Computed values

formula	symmetry	case	method	remark	result	observed
In$_3$GaS$_6$	#146	-	LDA	doubtful: it includes the strain energy of another functional's geometry	formation energy from the elements -0.65 eV atom⁻¹	-
TaCu	P-6m2	on the lattice of TaAl	r²SCAN	-	ρ$_{0λ}$ within the basal plane 12.68 10⁻¹⁶ Ω m²; ρ × λ parallel to the c axis 11.88 10⁻¹⁶ Ω m²	-
RhIn$_2$	#225	-	LDA	-	V/N 20.1 Å3/atom	-
chalcopyrite CdGeP$_2$	-	-3% biaxial strain parallel to (110)	LDA	-	strain energy E$_s$ 18.54 meV atom⁻¹; average in-plane stress (tensile positive) -4.583 GPa	-
MgZnSSe	#25	-	r²SCAN	-	formation energy from the elements -1.22 eV atom⁻¹	-
dolomite CaMgC2O6	R-3	+1.5% uniaxial strain along [0001]	LDA	-	V/N 10.3 Å3/atom	unstrained CaMgC2O6 (R-3): volume = 10.72 Å³/atom (diffraction)
TaTiGeSi$_3$	#5	-	PET-OMat-S (machine-learned potential)	-	formation energy from the elements -0.45 eV atom⁻¹	-
InBPAs	#25	-	GGA-PBEsol	-	formation energy from the elements 0.03 eV atom⁻¹	-
Tl$_2$Ga$_2$Se$_3$Te	#160	+1.6% biaxial strain parallel to (0001)	r²SCAN+D3(BJ)	-	V/N 29.6 Å3/atom	-
wolframite-type MgMoO$_4$	#13	at 6 gigapascals	HSE	-	calculated minimum direct band gap 4.136 eV	MgMoO4 (C2/m) at ambient pressure: band gap = 4.97 eV (single crystal, optical absorption edge)
MgLuCu$_3$Ag	#160	same cell size and shape as MgScCu$_3$Ag	optB86b-vdW	-	average DOS within approximately ±0.2 eV of the Fermi level 0.491 states/eV per atom	-
Ba$_2$HfPdO$_6$	#225	-	BEEF-vdW	-	isotropic shear modulus μ (Hill approximation) 91.35 GPa; Young's modulus E in the Hill approximation 226.1 GPa; stiffness matrix element C11 283.5 GPa; stiffness matrix element C12 73.59 GPa; stiffness matrix element C44 83.25 GPa	-